Computed values

At the PBEsol level, CaGa4O7 (space group C2/c) (+1.6% uniaxial strain along [100]) shows a strain energy per atom of 0.892 meV atom⁻¹ and a uniaxial stress (tension positive) of 1.458 GPa.
At the PBEsol+DMFT level, La2Ni3MnGe4 (lanthanum nickel manganese germanide) (space group P-4m2) shows a calculated bandgap of 0.00 eV.
According to PBEsol, MnGa2 (space group I4/mmm) has a volume per atom of 13.2 Å³ per atom.
According to SevenNet-0+D3(BJ) (machine-learned potential), Ba2MgSe2F2 (space group P-4m2) has a c44 of 28.60 GPa, a Hill-averaged Poisson ratio of 0.295, an aggregate compressional wave velocity V_P of 4.079 km s⁻¹, an aggregate shear-wave velocity V_S of 2.200 km s⁻¹ and an elastic-constant Debye temperature T_D of 251.6 K.
According to PBEsol, Y3SiN (space group Cmcm) has a cell length a of 3.627 angstrom, a cell parameter along the b axis of 12.04 angstrom, a c-axis lattice parameter of 9.234 angstrom, a mass per unit volume of 5.088 g/cc and an avg. NN distance r_NN of 2.513 angstrom.
At the r²SCAN level, Ni3GaC (nickel gallium carbide) (space group Pm-3m) shows a mass per unit volume of 8.149 g/cc, an avg. NN distance r_NN of 2.028 angstrom, a cell length a of 3.745 angstrom and a ⟨d_NN⟩ (Ni site, 2-fold coordination) of 1.873 angstrom.
According to Stillinger-Weber (force field), HgZn7S6Se2 (space group P3m1) has a c44 of 26.60 GPa, a Hill-averaged Poisson ratio of 0.343, an aggregate compressional wave velocity V_P of 4.949 km s⁻¹, an aggregate shear-wave velocity V_S of 2.419 km s⁻¹ and an elastic-constant Debye temperature T_D of 292.1 K.
According to optB88-vdW, RbHgNO3Cl2 (space group P6_3/mmc) (in the CsHgNO3Cl2 lattice) has an average electron effective mass of 0.98 mₑ.
According to optB88-vdW, C2F3N (space group P2_1/c) (at p = 1.5 GPa) has a calculated smallest valence-to-conduction band gap at the same k-point of 6.841 eV.
According to BEEF-vdW, Ti3Mn2Pd (space group P4/mmm) (remark: doubtful: the average over energy may be far from the value at the Fermi level itself, and can even change the other way) has a density of states N(E) averaged over approximately E_F ± 0.2 eV of 0.431 states/eV per atom.
At the r²SCAN level, CuGaF4 (copper gallium fluoride) (space group P-43m) (at p = 4 GPa) (remark: doubtful) shows a volume per atom of 13.7 Å³ per atom.
According to r²SCAN, HfAl4C5 (hafnium aluminum carbide) (space group R-3m) (in the HfTi4C5 lattice) has a calculated bandgap of 0.00 eV.
At the r²SCAN level, La4Al2O (space group I4/mmm) shows a volume per atom of 28.9 Å³ per atom.
At the PET-OMat-S (machine-learned potential) level, intermetallic Nb4Li3 (space group P6/mmm) (remark: doubtful: the cell is unstable against strain in DFT) shows a c11 of 127.3 GPa, a c12 of 125.0 GPa, a c13 of 35.64 GPa, a c33 of 104.6 GPa and a c44 of -14.98 GPa.
According to r²SCAN, intermetallic Ca3Ag2Sn (space group P4/mmm) (in the Ca3Ag2Ga lattice) has a bulk elastic modulus of 51 GPa.
According to MACE-MPA-0 (machine-learned potential), Ti3Ru3IrPt2Sn3 (space group Imm2) has a volume per atom of 15.9 Å³ per atom.
According to DD-r²SCANH+SOC, CdHgS2 (cadmium mercury sulfide) (space group Pna2_1) (biaxially strained by -0.75% in the (001) plane) has a calculated bandgap of 1.51 eV.
At the MGGAC level, Ni8Zn5HgGe2 (space group Cmmm) shows a density of states N(E) averaged over approximately E_F ± 0.4 eV of 0.469 states/eV per atom.
According to r²SCAN, intermetallic ZrRhGa (space group Pnma) has a density of states N(E) averaged over approximately E_F ± 0.4 eV of 0.531 states/eV per atom and an energy difference ΔE with respect to the P-62m phase of 25.57 meV atom⁻¹.
At the r²SCAN level, Pt2CoPdNi4Si4 (space group Amm2) (-1% biaxial strain in the (001) plane) shows a d_max from Pt to its first coordination shell of 2.962 angstrom and a strain perpendicular to the (001) plane of 0.902 %.
According to PBEsol, intermetallic Nb8Ni3Ru (space group C2/m) has a density of states N(E) averaged over approximately E_F ± 0.4 eV of 0.979 states/eV per atom, a G_Hill of 50.58 GPa, a Hill Young's modulus E_H of 140.1 GPa, a Hill-averaged Poisson ratio of 0.385, an aggregate compressional wave velocity V_P of 5.429 km s⁻¹ and an aggregate shear-wave velocity V_S of 2.349 km s⁻¹.
According to r²SCAN, LaCr2SiGeC (space group P4mm) has a volume per atom of 15.4 Å³ per atom.
At the HSE06 level, KNbO3 (space group P4mm) (+5.4% shear strain between [110] and [001]) (remark: doubtful) shows a hole conductivity effective mass (directional harmonic mean) of 1.424 mₑ.
According to PBEsol, Li2UO4 (space group I4/mmm) has a volume per atom of 13.8 Å³ per atom. In experiments on Li2UO4 (Pnma), the volume is 11.73 Å³/atom (diffraction).